Simulation summary

According to GGA-PBEsol, TaNb6N7 (space group R-3) has a lattice parameter a of 8.224 angstrom, a c-axis lattice parameter of 7.542 angstrom, a mass density of 9.433 g/cm3 and a mean distance to the closest neighbouring atom of 2.148 angstrom.
According to r²SCAN, a two-dimensional crystal of chromium oxybromide has an effective mass of electrons of 1.16 mₑ.
At the GGA-PBEsol level, La2LuO6Y (space group Pm) shows a volume per atom of 14.4 Å^3/atom.
According to GFN1-xTB (tight binding), GeSi (space group R3m) has a volume per atom of 23.1 Å^3/atom.
At the GGA-PBE level, AlAsGa2P2 (space group P3m1) (+1% uniaxial deformation along [1-100]) shows a strain energy Es of 0.760 meV atom⁻¹ and an axial stress under uniaxial loading (tensile positive) of 1.158 GPa.
According to PBE+D3(BJ), Cl3I3Ti2 (space group Amm2) (uniaxially strained by +1% along [100], zero transverse strain) has a magnetic moment of 0.04 μ_B/atom.
At the PBE+D3(BJ) level, CuAu-ordered AsGa2P (uniaxially strained by +1% along [001], zero transverse strain) shows a calculated Eg (direct) of 0.873 eV. Measurements on GaP0.5As0.5 (alloy, F-43m) find a smallest direct gap of 2.04 eV (polycrystal, 1e+17 carriers per cm³, 300 K, electroreflectance).
At the r2SCAN+SOC level, BiCd2 (space group P63/mmc) (external pressure of 3 GPa) (remark: doubtful) shows an average DOS within approximately ±0.2 eV of the Fermi level of 0.466 states/eV per atom.
According to GGA-PBE, NbSe8Ta (space group P422) (under biaxial strain of +0.8% in the (001) plane) has a volume per atom of 23.6 Å^3/atom.
At the GFN1-xTB (tight binding) level, GeN4Si2 (space group P1) shows a volume per atom of 11.9 Å^3/atom.
According to LDA, MoPdTe4 (space group P-3m1) has a calculated VBM–CBM gap of 0.00 eV.
At the GGA-PBE level, alpha-LiFeO2-type lithium indium oxide (+2% uniaxial deformation along [001]) shows a volume per atom of 11.7 Å^3/atom.
At the GGA-PBEsol level, Ga3Sb2As (space group P3m1) shows a lattice parameter a of 4.228 angstrom, a c-axis lattice parameter of 10.35 angstrom, a mass density of 5.466 g/cm3, a mean distance to the closest neighbouring atom of 2.553 angstrom, a d_min(As–first shell) of 2.467 angstrom and a longest As–neighbour distance in the first coordination sphere of 2.550 angstrom.
At the GGA-PBE level, InAlN2 (space group P-6m2) (on the lattice of ScAlN2) shows a mean distance to the closest neighbouring atom of 2.045 angstrom and an In-site bond length averaged over the 5 nearest neighbours of 2.102 angstrom.
According to GGA-PBE, N3NbZr2 (space group P-6m2) has a formation enthalpy of -1.28 eV/atom.
According to GGA-PBEsol, N2NbTa (space group P-6m2) (ordering with P-6m2 symmetry, 62% of pairs unlike) has a volume per atom of 10.6 Å^3/atom.
According to PBE+D3(BJ), Sb2Se2Te (space group R-3m) has a lattice parameter a of 4.109 angstrom, a c-axis lattice parameter of 28.58 angstrom, a mass density of 6.306 g/cm3, a mean distance to the closest neighbouring atom of 2.880 angstrom, a d_min(Te–first shell) of 3.132 angstrom and a longest Te–neighbour distance in the first coordination sphere of 3.132 angstrom. Experimentally, it has a = 4.105 Å (tetradymite type).
At the GGA-PBE level, O8RuTa2Ti (space group P2/m) shows a mass density of 7.695 g/cm3, a mean distance to the closest neighbouring atom of 1.982 angstrom, a lattice parameter a of 4.734 angstrom, a b of 3.044 angstrom, a c-axis lattice parameter of 9.567 angstrom and a β (conventional cell) of 90.50 °.
At the GGA-PBE level, AsNbO6Sr2 (space group P4/mmm) (constrained to the Sr2SbNbO6 lattice) shows a mean distance to the closest neighbouring atom of 2.199 angstrom and an As-site bond length averaged over the 6 nearest neighbours of 2.135 angstrom.
At the r2SCAN+D3(BJ) level, K2ZnSiH8 (space group P3m1) (on the lattice of Ag2ZnSiH8) shows a calculated Eg (direct) of 0.412 eV.
According to GGA-PBEsol, GaTaC2 (space group P63mc) has a calculated VBM–CBM gap of 0.57 eV.
According to GGA-PBEsol, hafnium silicate (space group Cmmm) (+3% shear, axes [010] and [100]) (remark: without LO-TO splitting) has a maximum zone-center phonon frequency (no LO-TO splitting) of 852 cm⁻¹. Experiment gives unstrained HfSiO4 (I41/amd) a highest zone-centre phonon of 1022 cm⁻¹ (powder, Raman spectroscopy).
According to PET-MAD-S 1.6 (machine-learned potential), nantokite (copper(I) chloride) (initial structure: zinc blende) has a formation enthalpy of -0.55 eV/atom. Measurements on CuCl (F-43m) find a formation enthalpy of -137.2 kJ/mol.
According to PW91, N6W5Zr (space group P-31m) (-1% uniaxial deformation along [1-100]) has an average DOS within approximately ±0.4 eV of the Fermi level of 0.434 states/eV per atom.